Simulation summary

Crystal  Symmetry  System  Theory  Remark  Result  observed
SnGeSi  #156  neutral vacancy on the Sn sublattice (next to 4 Ge), simulation box of 24 atoms  WC  -  density of electronic states g(E) within roughly 0.4 eV on either side of the Fermi level 0.302 states/eV per atom  -
Ge7Si3  #8  neutral Ge self-interstitial, 30-atom cell, Si-rich growth conditions  PET-OMAD-S (machine-learned potential)  -  defect formation enthalpy ΔHf 3.0 eV  -
3C-germanium carbide  -  -  LDA  -  bulk modulus B0 201 GPa  -
In2TeS  -  2D slab  PET-OMAD-S (machine-learned potential)  -  mixing enthalpy ΔH_mix with respect to InS and InTe in the same 2D structure 3.513 meV/atom  -
Ti2C (dititanium carbide)  #166  (11-20)-oriented surface, t_film = 7.6 Å  GGA-PBE  -  density of electronic states g(E) within roughly 0.2 eV on either side of the Fermi level 1.030 states/eV per atom  -
CdI2-type hafnium diselenide  -  -  PBE+D3(BJ)  -  elastic modulus C44 14.15 GPa  -
Ba6SiGeO10  #121  -  vdW-DF  doubtful: it includes the strain energy of another functional's geometry  mixing energy relative to Ba3GeO5 and Ba3SiO5 in the I4/mcm structure 3.481 meV/atom  -
InBNP  #160  -  GGA-PBE  -  bulk modulus B0 124 GPa  -
IrPd2NiGe2  #129  In dopant on a Pd site (9-fold site), with 25% indium  LDA (VWN)  -  density of electronic states g(E) within roughly 0.4 eV on either side of the Fermi level 0.353 states/eV per atom  -
zinc blende gallium antimonide  -  -  LDA  -  VRH shear modulus G 32.37 GPa; Hill-averaged Young's modulus 81.09 GPa; elastic modulus C11 85.40 GPa; elastic modulus C12 39.23 GPa; elastic modulus C44 40.60 GPa; Poisson's ratio (Voigt–Reuss–Hill average) 0.253  shear modulus 34.2 GPa (isotropic average of measured elastic constants), Young's modulus 76 GPa (sphalerite), C11 88.5 GPa (single crystal, 298 K, adiabatic), C12 41.2 GPa (302 K, ultrasonic pulse-echo), C44 43.25 GPa (zincblende, single crystal, 298 K), Poisson's ratio 0.3 (sphalerite)
CrCl3 (chromium trichloride)  #153  2D slab, 2 ML  rev-vdW-DF2  -  average nearest-neighbor distance 2.342 Å; out-of-plane distance between the outermost atoms 8.859 Å; mean interlayer distance 6.190 Å  -
Hf3TaS3Se5  #6  -  LDA  doubtful: it includes the strain energy of another functional's geometry  E_form -1.3 eV/atom  -